{"formula": "Ni3Sn2Sb2(010) surface", "sg": "Cm", "case": "10.1 Å thick film", "xc": "PBEsol", "D(E) averaged from about 0.2 eV below to about 0.2 eV above EF [states/eV per atom]": 0.524}
{"formula": "Mn2Zr2CGe2", "sg": "I4/mmm", "case": "(100) surface, 9.5 Å film", "xc": "r²SCAN", "E_vac − EF [eV]": 4.0}
{"formula": "AuAg3In8(111) surface", "sg": "Pm-3m", "case": "3.8 Å thick film", "xc": "HSE06", "E_vac − EF [eV]": 4.2}
{"formula": "Fe2Ir4GaAl", "sg": "P4/mmm", "case": "substitutional Ru on the Ir site (Ru_Ir), 1 of 16 replaced", "xc": "r²SCAN", "D(E) averaged from about 0.4 eV below to about 0.4 eV above EF [states/eV per atom]": 0.510, "spin polarization near the Fermi level [%]": -55.27, "net spin magnetisation per cell [μB]": 36.96, "highest spin moment of any atom [μB]": 3.459}
{"formula": "beta-FeB", "xc": "PBEsol", "D(E) averaged from about 0.2 eV below to about 0.2 eV above EF [states/eV per atom]": 0.792, "spin polarization near the Fermi level [%]": -76.29, "highest spin moment of any atom [μB]": 1.177, "expt.": "ordered moment 1.1 μB (for Fe, 4 K, magnetisation)"}
{"formula": "ScNi2Al2", "sg": "P4/nmm", "case": "(100) surface, 3.8 Å film", "xc": "vdW-DF-cx", "D(E) averaged from about 0.2 eV below to about 0.2 eV above EF [states/eV per atom]": 0.698}
{"formula": "Ti6In2O(111) surface", "sg": "Fm-3m", "case": "4.8 Å thick film", "xc": "SevenNet-l3i5 (machine-learned potential)", "specific surface energy [J/m²]": 1.4}
{"formula": "Ba2Sr2PbGeS8", "sg": "Pm", "xc": "PBEsol", "remark": "doubtful", "CBM effective mass [m₀]": 0.50}
{"formula": "Ni3Si", "sg": "Pm-3m", "xc": "r2SCAN+rVV10", "D(E) averaged from about 0.4 eV below to about 0.4 eV above EF [states/eV per atom]": 0.589}
{"formula": "CdCu5As2S6Se2", "sg": "Pm", "case": "distant pair", "xc": "PBEsol", "D(E) averaged from about 0.4 eV below to about 0.4 eV above EF [states/eV per atom]": 0.323, "energy of the pair relative to the two isolated defects [eV]": -0.112}
{"formula": "Co2MgSi", "sg": "Immm", "xc": "SevenNet-l3i5 (machine-learned potential)", "bulk modulus K [GPa]": 166}
{"formula": "NaBeP", "sg": "P-6m2", "case": "substitutional Al on the Be site (Al_Be), 12.5% Al substitution", "xc": "HSE06", "remark": "doubtful", "net spin magnetisation per cell [μB]": 0.000, "highest spin moment of any atom [μB]": 0.000}
{"formula": "t-HfO2", "xc": "PBE0@PBE", "computed direct gap Eg,dir [eV]": 7.376, "expt.": "HfO2 (phase not stated): smallest direct gap 5.9 eV"}
{"formula": "TiCoNiZn(100) surface", "sg": "I-4m2", "case": "7.7 Å thick film", "xc": "HSE06", "D(E) averaged from about 0.2 eV below to about 0.2 eV above EF [states/eV per atom]": 0.485}
{"formula": "Fe3Pt", "sg": "Pm-3n", "xc": "r²SCAN", "D(E) averaged from about 0.4 eV below to about 0.4 eV above EF [states/eV per atom]": 0.500, "spin polarization near the Fermi level [%]": -46.94, "highest spin moment of any atom [μB]": 3.075, "expt.": "Fe3Pt (Cu3Au type, Pm-3m): ordered moment 2.7 μB (for Fe, 4.2 K, atomically ordered)"}
{"formula": "NaCa3RuO6", "sg": "R-3c", "case": "substitutional Mn on the Ru site (Mn_Ru), 1 of 4 replaced", "xc": "vdW-DF2", "remark": "not the ground state; doubtful: it includes the strain energy of another functional's geometry", "substitution energy E_sub [eV]": -1.7}
{"formula": "RbZnP(11-20) surface", "sg": "P63/mmc", "case": "10.1 Å thick film", "xc": "r²SCAN", "IP [eV]": 3.6}
{"formula": "V2NbGa2", "sg": "P4/mbm", "xc": "PBEsol", "volume per atom [Å³/atom]": 15}
{"formula": "In2Al3P5", "sg": "Cm", "case": "neutral In-on-P antisite (site 5 of 5), 30-atom cell, from the pure elements", "xc": "PBEsol", "remark": "doubtful", "formation energy E_f [eV]": 3.9}
{"formula": "TiPd7Cu4(10-10) surface", "sg": "P-3m1", "case": "11.1 Å thick film", "xc": "PBEsol", "remark": "doubtful: the cell's symmetry or starting geometry may have kept it from a lower structure", "specific surface energy [J/m²]": 1.8}
{"formula": "Cs2PbZn2S4", "sg": "C2/m", "xc": "HSE06", "shortest interatomic distance [Å]": 2.289}
{"formula": "SrZn2(10-10) surface", "sg": "P63/mmc", "case": "15.0 Å thick film", "xc": "r²SCAN", "D(E) averaged from about 0.2 eV below to about 0.2 eV above EF [states/eV per atom]": 0.513}
{"formula": "Nb2CN", "sg": "Cmc21", "case": "neutral missing N atom (v_N), 32-atom simulation cell", "xc": "HSE06", "D(E) averaged from about 0.4 eV below to about 0.4 eV above EF [states/eV per atom]": 0.413}
{"formula": "Ru2CoNi", "sg": "Pmmm", "xc": "PBEsol", "net magnetization [μB per atom]": 0.3}